Formula & Space group & Theory & Volume [Å3/atom] & measured \\
\hline
Cs$_2$Pd$_3$S$_4$ & Fmmm & r2SCAN+rVV10 & 26 & Cs2Pd3S4 (C2/m): volume 25.94 Å³/atom (diffraction) \\
zircon-type TmVO$_4$ & - & r2SCAN & 13 & volume 12.66 Å³/atom (diffraction) \\
Li$_3$Ag$_7$Sn$_2$ & Fmmm & r2SCAN & 18 & - \\
V$_2$Fe$_3$Pt$_3$ & Pmmm & r2SCAN & 14 & - \\
Ru$_2$SiB$_2$ & Cmmm & r2SCAN & 10 & - \\
LiMgPdGa & F-43m & r2SCAN+rVV10 & 15 & - \\
Cs$_3$RaCu$_4$(SO$_4$)$_8$ & P1 & r2SCAN+U & 15 & - \\
ordered Hf$_{0.875}$Ti$_{0.125}$O$_2$ & P1 & HSE06 & 11 & - \\
KSn$_3$As$_3$ & Pnma & HSE06 & 31 & - \\
stannite Cu$_2$ZnSiS$_4$ & - & r2SCAN+rVV10 & 18 & Cu2ZnSiS4 (Pmn21): volume 18.26 Å³/atom (296 K, diffraction) \\
Nb5Cu & Cmmm & r2SCAN & 17 & - \\
Ti5C3As2 & R-3m & r2SCAN & 13 & - \\
Li$_2$FeI$_4$ & Pnma & r2SCAN+rVV10 & 31 & - \\
LuIn3Al8P12 & P1 & r2SCAN & 22 & - \\
LaRh$_2$Sb$_2$ & P4/nmm & r2SCAN & 22 & - \\
Ag$_2$In$_3$ & P-3m1 & r2SCAN & 23 & - \\